Simulation summary

formula, symmetry, theory, remark, result, observed
K2Mn(SO4)2·2H2O, "P-1, #2", HSE06+D3, D3 may have made this false, length of lattice vector a 6.490 Å; b-axis length 7.289 Å; unit cell dimension c 10.640 Å; interaxial angle alpha 72.69 °; angle between the a and c axes 74.25 °; γ 69.59 °, -
CsB3O5, "P212121, #19", AM05, -, length of lattice vector a 5.967 Å; b-axis length 8.468 Å; unit cell dimension c 10.113 Å, "a = 6.213, b = 8.521, c = 9.17 Å (diffraction, on the paper's own axes)"
cubic perovskite KMnF3, Pm-3m, hybrid DFT (HSE06), -, length of lattice vector a 4.209 Å, "a = 4.186 Å (cubic perovskite, 293 K)"
B11 TiAg, -, hybrid DFT (HSE06), -, length of lattice vector a 2.906 Å; unit cell dimension c 8.180 Å, a = 2.903 Å
Nowotny–Juza LiZnP, -, PBE0, -, length of lattice vector a 5.725 Å, a = 5.779 Å (MgAgAs type)
Ru2Ge3, "P-4c2, #116", DFT (r2SCAN), -, length of lattice vector a 5.738 Å; unit cell dimension c 9.281 Å, "a = 5.709 Å (tetragonal Ru2Si3 type, x-ray diffraction)"
Na3WO4Cl, "P4/nmm, #129", LAK, -, length of lattice vector a 7.409 Å; unit cell dimension c 5.264 Å, "a = 7.518, c = 5.36 Å (293 K, diffraction)"
rhodochrosite (MnCO3), "R-3c, #167", DFT (PBEsol), -, length of lattice vector a 4.745 Å; unit cell dimension c 15.394 Å, "a = 4.777, c = 15.66 Å (rhodochrosite, synthetic)"
CsHoZnTe3, "Cmcm, #63", LAK, -, length of lattice vector a 4.477 Å; b-axis length 17.172 Å; unit cell dimension c 11.830 Å, "a = 4.376, b = 16.721, c = 11.582 Å (153 K, X-ray diffraction, on the paper's own axes)"
RbAg2SbS4, P3221, AM05, -, length of lattice vector a 6.635 Å; unit cell dimension c 16.653 Å, "a = 6.63, c = 16.7 Å (diffraction)"
Li2Mo2O5(SeO3)2, Pmn21, optB86b-vdW, -, length of lattice vector a 8.291 Å; b-axis length 16.682 Å; unit cell dimension c 19.241 Å, -
gamma-TiAl, -, optB88-vdW, -, length of lattice vector a 2.813 Å; unit cell dimension c 4.075 Å, "TiAl (tetragonal P4/mmm): a = 2.831, c = 4.067 Å (phase in multiphase Ta-doped Ti-Al alloy, XRD Rietveld refinement)"
ZnBr2, "I41/acd, #142", r2SCAN+D4, -, length of lattice vector a 11.386 Å; unit cell dimension c 21.786 Å, "a = 11.389, c = 21.773 Å (diffraction)"
tetragonal SrC2, "I4/mmm, #139", DFT (r2SCAN), -, length of lattice vector a 4.101 Å; unit cell dimension c 6.805 Å, "a = 4.11, c = 6.68 Å (tetragonal)"
rutile-type CoF2, -, DFT (PBEsol), -, length of lattice vector a 4.621 Å; unit cell dimension c 3.186 Å, "a = 4.695, c = 3.177 Å (diffraction)"
Pb2O3, P21/c, r2SCANh, -, length of lattice vector a 7.585 Å; b-axis length 5.647 Å; unit cell dimension c 7.855 Å; angle between the a and c axes 113.03 °, -